Crystal & Space group & Case & lab value & Functional & Remark & Calculated band gap [eV] \\
\hline
rutile GeO2 & P42/mnm & - & band gap = 4.6 eV (rutile, single crystal, spectroscopic ellipsometry) & HSE06 & - & 3.8 \\
In7P2As2Sb3 & R3m & +2.4% strain applied along the [0001] axis & - & r2SCAN & - & 0.0 \\
Cu2ZrP2 (copper zirconium phosphide) & P-3m1 & +3% strain applied along the [0001] axis & - & MS-PBEl & - & 0.0 \\
ZnBeGe2N4 & I-4 & at 3 gigapascals & - & r2SCAN & - & 3.0 \\
InSbTe2Se & P21/m & - & - & sX-LDA & doubtful: the gap is so narrow that the bands may be crossed or inverted & 0.1 \\
Lu4O4H3F & Pm & - & - & r2SCAN & - & 3.6 \\
HfTaNbC3 & P3m1 & +2.4% biaxial strain in the (11-20) plane & - & HSE06 & - & 0.0 \\
Al4NP2As & Pmm2 & -0.5% uniaxial strain along [001] & - & HISS+SOC & - & 1.9 \\
TiSi4C5 & I-4m2 & - & - & HSE06 & - & 1.8 \\
K2InBiCl6 (potassium indium bismuth chloride) & R3 & applied [11-20]–[0001] shear of +3.38% & - & DD-r²SCANH & - & 4.1 \\
Fe2Sr2OSe2F2 & I4/mmm & - & - & HSE06 & doubtful & 1.8 \\
Ta3NbAu6 & Amm2 & - & - & r²SCAN+SOC & - & 0.0 \\
CaH4O2Br2 & C2/m & - & - & DSH & - & 8.4 \\
TaMo2N3 (tantalum molybdenum nitride) & Amm2 & at the lattice parameters of TaNb2N3 & - & r2SCAN & - & 0.0 \\
ordered YHf0.5Ti1.5Ir2 & C222 & +1.6% strain applied along the [100] axis & - & HSE06 & - & 0.0 \\
In4BiSb3 & P-43m & +2.4% uniaxial strain along [001] & - & LDA & - & 0.0 \\